Mg3Cd3SeTe5 (P3m1, #156), shear strain of +3% between the [11-20] and [1-100] directions by GGA-PBE -> mean NN distance 2.787 Å, min. Cd–1NN distance 2.691 Å, first-shell Cd bond distance (max.) 2.868 Å
δ-tungsten mononitride (P-6m2, #187) by GGA-PBE -> electronic DOS in a window of about ±0.2 eV centered on the Fermi energy 0.496 states/eV per atom, average v_F 7.323 10⁵ m/s, arithmetic mean of the Voigt and Reuss shear moduli 166.6 GPa, E_VRH 435.9 GPa, Voigt-Reuss-Hill Poisson ratio ν_VRH 0.308, polycrystalline P-wave velocity 6.121 km/s [observed: WN (phase not stated): Young's modulus 390 GPa (single crystal)]
LiLaTe2O8 (I-4, #82) by SevenNet-0 (machine-learned potential) -> softest optical mode frequency at q = 0 (negative if unstable) -149.4 cm^-1
ZrTi6N7 (R-3m), at 10 GPa by PET-OMAD-S (machine-learned potential) -> cell volume per atom 9 A^3/atom
Hf4Zr2CS5 (Cm, #8) by AM05 -> electronic DOS in a window of about ±0.4 eV centered on the Fermi energy 0.405 states/eV per atom
ordered ZnSe0.5Te0.5 (P-4m2, #115) by GGA-PBE (remark: without LO-TO splitting) -> highest phonon wavenumber at q = 0 (without LO–TO splitting) 184 cm^-1
Ba3ZrSn2O9 (P4/mmm, #123) by r²SCAN -> cell volume per atom 14 A^3/atom
MnFeCo2Ni4 (Pmm2), +1.2% uniaxial strain along [001] by GGA-PBEsol -> calculated band-gap energy 0.0 eV
H2SeO4 (P2_12_12_1, #19), +0.5% [010] uniaxial strain by r2SCAN+D3(BJ) -> effective mass of electrons 0.62 m_0
GeSnSSe (R3m, #160), +2% (0001) biaxial strain by GGA-PBEsol -> unit-cell parameter a 4.056 Å, c lattice constant 19.45 Å, density 5.438 g/cc, mean NN distance 2.756 Å, min. Ge–1NN distance 2.735 Å, first-shell Ge bond distance (max.) 2.842 Å
In2Ga3AlAs6 (P1, #1), -2.4% (001) biaxial strain by r²SCAN -> calculated minimum direct energy gap 0.764 eV
B2 AuLi by GGA-PBE -> cell volume per atom 15 A^3/atom
InGaAl2Sb4 (R3m, #160) by GGA-PBEsol (remark: without LO-TO splitting) -> highest phonon wavenumber at q = 0 (without LO–TO splitting) 319 cm^-1
WVN2 (P6_3/mmc, #194) by PET-OMat-S (machine-learned potential) -> cell volume per atom 9 A^3/atom
antifluorite sodium telluride by SCAN -> cell volume per atom 32 A^3/atom [observed: volume 32.60 Å³/atom (diffraction)]
2H-silicon by GGA-PBEsol -> calculated minimum direct energy gap 0.967 eV [observed: Si (phase not stated): smallest direct gap 3.4 eV (4 K)]